Q: What does r2SCAN+D3(BJ) give for TeAsI [P3m1, no. 156] (remark: doubtful)?
A: The average lattice thermal conductivity at 300 K is 2.886 W/(m K), the in-plane (⊥ c) lattice thermal conductivity at 300 K is 3.961 W/(m K), the c-axis lattice thermal conductivity at 300 K is 0.734 W/(m K) and the average lattice thermal conductivity of the isotopically pure crystal at 300 K is 2.895 W/(m K).

Task: estimate the PET-MAD-S 1.6 (machine-learned potential) result for Be3CdTe4 [P-43m, no. 215].
Answer: average lattice thermal conductivity at 300 K 12.92 W/(m K) and average lattice thermal conductivity of the isotopically pure crystal at 300 K 13.57 W/(m K)

Q: What does r2SCAN give for TiGe3O8 [C222, no. 21]?
A: The average lattice thermal conductivity at 300 K is 21.36 W/(m K) and the average lattice thermal conductivity of the isotopically pure crystal at 300 K is 21.80 W/(m K).

Q: What does PET-OMAD-S (machine-learned potential) give for gallium(III) antimonide (GaSb) (+2.4% shear, axes [001] and [110])?
A: The average lattice thermal conductivity at 300 K is 26.82 W/(m K) and the average lattice thermal conductivity of the isotopically pure crystal at 300 K is 27.43 W/(m K).
As measured, unstrained GaSb (F-43m) has a thermal conductivity of 40 W/(m K) (300 K).

Q: What does PET-OMat-S (machine-learned potential) give for YLu3Ni4Sb4 [P-43m, no. 215]?
A: The average lattice thermal conductivity at 300 K is 6.000 W/(m K) and the average lattice thermal conductivity of the isotopically pure crystal at 300 K is 6.060 W/(m K).

Task: estimate the PET-OMAD-S (machine-learned potential) result for ordered Sc0.5Al0.5N [P3m1, no. 156] (-1.6% equibiaxial strain in (0001)).
Answer: average lattice thermal conductivity at 300 K 66.12 W/(m K), in-plane (⊥ c) lattice thermal conductivity at 300 K 79.64 W/(m K), c-axis lattice thermal conductivity at 300 K 39.08 W/(m K) and average lattice thermal conductivity of the isotopically pure crystal at 300 K 66.17 W/(m K)

Task: estimate the r2SCAN result for HfZrO4 [C2/m] (remark: doubtful: two programs disagree under PBEsol).
Answer: average lattice thermal conductivity at 300 K 11.17 W/(m K) and average lattice thermal conductivity of the isotopically pure crystal at 300 K 11.23 W/(m K)

Task: estimate the PET-MAD-S 1.6+D3(BJ) (machine-learned potential) result for 1T-stannic selenide (uniaxial [0001] strain of +2%).
Answer: average lattice thermal conductivity at 300 K 5.270 W/(m K), in-plane (⊥ c) lattice thermal conductivity at 300 K 7.549 W/(m K), c-axis lattice thermal conductivity at 300 K 0.713 W/(m K) and average lattice thermal conductivity of the isotopically pure crystal at 300 K 5.355 W/(m K)
Experiment gives unstrained SnSe2 (P-3m1) a thermal conductivity of 6.9 W/(m K) (single crystal, in the basal plane, 300 K, laser flash) and a thermal conductivity of 0.9 W/(m K) (single crystal, along c, 300 K, laser flash).

Task: estimate the PET-MAD-S 1.6 (machine-learned potential) result for hafnon (hafnium(IV) silicate).
Answer: average lattice thermal conductivity at 300 K 21.00 W/(m K), in-plane (⊥ c) lattice thermal conductivity at 300 K 18.99 W/(m K), c-axis lattice thermal conductivity at 300 K 25.02 W/(m K) and average lattice thermal conductivity of the isotopically pure crystal at 300 K 21.17 W/(m K)
As measured, it has a thermal conductivity of 11 W/(m K) (polycrystal, 295 K) and a thermal conductivity of 13.3 W/(m K) (polycrystal, 97.6% dense, 303 K, laser flash and hot disk).

Task: estimate the r2SCAN result for ordered Mg0.25Cd0.25Zn0.5S [R3m, no. 160] (remark: doubtful).
Answer: average lattice thermal conductivity at 300 K 8.647 W/(m K), c-axis lattice thermal conductivity at 300 K 4.896 W/(m K) and average lattice thermal conductivity of the isotopically pure crystal at 300 K 9.011 W/(m K)

Task: estimate the r2SCAN result for MgZnO2 [Pmmn] (at 8 GPa).
Answer: average lattice thermal conductivity at 300 K 19.10 W/(m K) and average lattice thermal conductivity of the isotopically pure crystal at 300 K 19.55 W/(m K)

Task: estimate the r2SCAN+D3(BJ) result for hexagonal gallium monosulfide (uniaxial [0001] strain of +1.5%).
Answer: average lattice thermal conductivity at 300 K 27.59 W/(m K), in-plane (⊥ c) lattice thermal conductivity at 300 K 40.73 W/(m K), c-axis lattice thermal conductivity at 300 K 1.321 W/(m K) and average lattice thermal conductivity of the isotopically pure crystal at 300 K 29.82 W/(m K)
Measurements on unstrained GaS (P63/mmc) find a thermal conductivity of 10 W/(m K) (single crystal, in the basal plane, 295 K, steady-state heat flow).